Calculated properties

Within r2SCAN+D3(BJ), monoclinic LuAlNb₂O₈ (space group Cm) is found to have an orientationally averaged electronic relative permittivity ε_r,∞ of 4.027 and a long-wavelength index of refraction (isotropic average) of 2.007.
tetragonal ordered TaZrGe₀.₅Si₀.₅ (space group P4mm) was studied in HSE, where its lowest optical-branch frequency at the BZ center (negative for an imaginary mode) equals 28.27 cm-1.
orthorhombic S (space group C222₁) was studied in DFT-LDA, where its volume equals 21.8 Å³/atom. In experiments on S (Fddd), the volume is 25.76 Å³/atom (298 K, diffraction).
Within GGA-PBEsol, rhombohedral CsNa₂LaCl₆ (space group R3) is found to have an E_f of -2.12 eV atom⁻¹.
cubic ordered AlP₀.₈₇₅As₀.₁₂₅ (space group F4̄3m) was studied in r²SCAN, where its density ρ equals 2.529 g cm⁻³, its average nearest-neighbor distance equals 2.377 Å, its cell parameter a equals 11.01 Å and its Al-site bond length averaged over the 4 nearest neighbours equals 2.383 Å.
orthorhombic Bi₂WO₆ (space group Aea2) (8 GPa) was studied in GGA-PBEsol, where its lowest optical-branch frequency at the BZ center (negative for an imaginary mode) equals -116.4 cm-1, its orientationally averaged electronic relative permittivity ε_r,∞ equals 6.873 and its long-wavelength index of refraction (isotropic average) equals 2.622.
triclinic Bi₃SbS₄Br₄ (space group P1) (biaxially strained by +2.4% in the (100) plane, cell otherwise fixed) was studied in r2SCAN+D3(BJ), where its strain energy equals 5.842 meV per atom and its mean in-plane normal stress in the tension-positive convention equals 1.271 GPa.
Within HSE12, cubic Sc₂RuPd (space group Fm3̄m) is found to have a mean density of states in a window of roughly ±0.2 eV centred on E_F of 0.227 states/eV per atom and a ⟨v_F⟩ of 6.292 10⁵ m/s.
Within r²SCAN, tetragonal Ta₄WCr (space group P4/mmm) is found to have a volume of 16.6 Å³/atom.
tetragonal Ti₆Mn₄FeRu (space group I4/mmm) was studied in GGA-PBEsol, where its density ρ equals 7.095 g cm⁻³, its average nearest-neighbor distance equals 2.552 Å, its cell parameter a equals 4.183 Å, its lattice constant c equals 17.76 Å, its Fe–neighbour distance averaged over the 8 closest atoms equals 2.582 Å and its Ru–neighbour distance averaged over the 8 closest atoms equals 2.582 Å.
LiYPtSn (space group F-43m) was studied in MS2, where its E_f equals -0.97 eV atom⁻¹.
Within GW (G₀W₀@HSE06), trigonal Mg₂Zn₄Se₅Te (space group P3m1) is found to have a calculated bandgap energy of 2.24 eV.